Calculated properties

Calculations on hexagonal RbYbS2 (P6_3/mmc) with r²SCAN (remark: 4f levels left out) yield a calculated direct band gap of 3.569 eV. Calculations on orthorhombic SnPbGe4Si10 (Amm2) (+0.75% equibiaxial strain in (010)) with r²SCAN yield a longest Pb bond length in the first coordination shell of 2.628 angstrom and a strain along the (010) plane normal of -0.334 %. With MACE-MPA-0 (machine-learned potential), we obtain for cubic TiCo (Pm-3m) (+2% equibiaxial strain in (110)) a total energy per atom referenced to zero strain of 6.344 meV atom⁻¹ and an average in-plane stress (tensile positive) of 3.705 GPa. With r²SCAN, we obtain for rhombohedral Hg4Zn3Te7 (R3m) (R3m configuration, 29% heteroatomic pairs) a lattice parameter a of 4.505 angstrom, a lattice parameter c of 77.62 angstrom, a theoretical density of 6.909 g cm⁻³ and an average nearest-neighbor distance ⟨dNN⟩ of 2.728 angstrom. Calculations on rhombohedral Ni2MnTaO6 (R3) with GGA-PBEsol yield a magnetic moment per atom of 0.40 μ_B/atom. With MACE-MPA-0 (machine-learned potential), we obtain for tetragonal Ti8Cr (I4/mmm) an E_form of 0.07 eV/atom. Calculations on tetragonal NiIn5 (I4/mcm) with MACE-MPA-0 (machine-learned potential) yield an E_form of -0.01 eV/atom. With r²SCAN, we obtain for cubic NiRu (Pm-3m) (using the NiFe cell parameters) a magnetic moment per atom of 0.00 μ_B/atom. Calculations on tetragonal Ba2ScS4 (I4/mmm) with r²SCAN yield a calculated band gap Eg of 0.00 eV. With HSE, we obtain for tetragonal ScRhGaAl4 (P4/mmm) a bulk modulus K of 108 GPa. Calculations on rhombohedral Al2NP (R3m) with rev-vdW-DF2 yield an elastic tensor component C44 of 51.58 GPa, a Voigt-Reuss-Hill Poisson ratio ν_VRH of 0.277, an estimated Vickers hardness (empirical correlation) of 8.814 GPa, a longitudinal wave speed cL in a polycrystal of 8.362 km s⁻¹, a shear sound speed (polycrystalline) of 4.642 km s⁻¹ and an elastic-constant Debye temperature TD of 621.9 K. Calculations on Y3PbC (Pm-3m) (-0.8% biaxial strain in the (110) plane) with GGA-PBEsol yield a DOS within ~0.2 eV of EF of 0.439 states/eV per atom, a total energy per atom referenced to zero strain of 1.804 meV atom⁻¹ and an average in-plane stress (tensile positive) of -1.545 GPa. With MACE-MPA-0 (machine-learned potential), we obtain for PbSnO3 (R-3) (remark: doubtful: it relaxed to a cell whose proportions differ from the given one's by over 8%) an elastic tensor component C44 of 2.26 GPa, a Voigt-Reuss-Hill Poisson ratio ν_VRH of 0.313, a longitudinal wave speed cL in a polycrystal of 2.687 km s⁻¹, a shear sound speed (polycrystalline) of 1.403 km s⁻¹ and an elastic-constant Debye temperature TD of 174.0 K. As measured, SrCuSeF (P4/nmm) has an optical gap of 2.8 eV (at an unstated temperature, by optical transmission, on a film). With DFT-LDA, we obtain for tetragonal SrCuSeF (P4/nmm) a calculated band gap Eg of 1.41 eV. As measured, unstrained La2NiO4 (I4/mmm) has a volume of 13.52 Å³/atom (diffraction). Calculations on tetragonal La2NiO4 (I4/mmm) (+1.5% strain applied along the [001] axis) with r²SCAN (remark: not the ground state) yield a cell volume per atom of 13.5 A^3/atom. Calculations on BeMgGe2P4 (I-4) with r²SCAN yield an E_form of -0.32 eV/atom. With GGA-PBEsol, we obtain for D03-ordered Fe3Al a cell volume per atom of 11.5 A^3/atom. Calculations on rhombohedral Mg3Hg2SeTe4 (R3m) (-2% equibiaxial strain in (0001)) with MACE-MPA-0+D3(BJ) (machine-learned potential) yield a total energy per atom referenced to zero strain of 6.368 meV atom⁻¹ and an average in-plane stress (tensile positive) of -1.590 GPa. With HSE, we obtain for monoclinic MgAg2SiTeSe3 (Cm) a calculated band gap Eg of 1.57 eV. Calculations on trigonal Ti3V3C4 (P3m1) with HSE03 yield a cell volume per atom of 11.2 A^3/atom. Calculations on hexagonal ZrPdSi (P6_3mc) with MS0 yield a DOS within ~0.2 eV of EF of 0.253 states/eV per atom and a ΔE relative to Pnma of 145.2 meV atom⁻¹. With HISS, we obtain for orthorhombic NbMo6Cr (Cmmm) a DOS within ~0.2 eV of EF of 0.441 states/eV per atom. With DD-RSH-CAM, we obtain for C5H5BO4 (P21/c) a calculated direct band gap of 5.340 eV. Calculations on Sr2FeWSe6 (Fm-3m) with AM05 yield a calculated band gap Eg of 0.00 eV. With SevenNet-l3i5 (machine-learned potential), we obtain for monoclinic Cu2ZnZrSe3Te (Cm) a cell volume per atom of 23.6 A^3/atom. Calculations on monoclinic Mo2As3 (C2/m) (-0.8% equibiaxial strain in (001)) with GGA-PBEsol yield a DOS within ~0.2 eV of EF of 0.398 states/eV per atom, a total energy per atom referenced to zero strain of 1.939 meV atom⁻¹ and an average in-plane stress (tensile positive) of -2.312 GPa. Calculations on monoclinic Ta3Nb2VAs3P3 (C2) (+3% strain applied along the [001] axis) with r²SCAN yield a longest As bond length in the first coordination shell of 2.663 angstrom and a ⟨ε⊥⟩ of -0.710 %. Calculations on FeCo3N (Pm-3m) with DFT-LDA (remark: without LO-TO splitting) yield a highest phonon wavenumber at q = 0 (without LO–TO splitting) of 682 1/cm. With PET-OMat-S (machine-learned potential), we obtain for Au4Pb (I4/mmm) a cell volume per atom of 25.2 A^3/atom. With rMS-RPBEl, we obtain for tetragonal V4CrFe3 (P4/mmm) a magnetic moment per atom of 0.20 μ_B/atom. In the lab, Y2O3 (cubic, Ia-3) shows a band gap of 5.6 eV. Calculations on orthorhombic Y2O3 (Pbca) with GAM yield a calculated band gap Eg of 4.63 eV. Calculations on rhombohedral Hf5C4O (R-3m) (-3% strain applied along the [11-20] axis) with r²SCAN yield a cell volume per atom of 12.2 A^3/atom.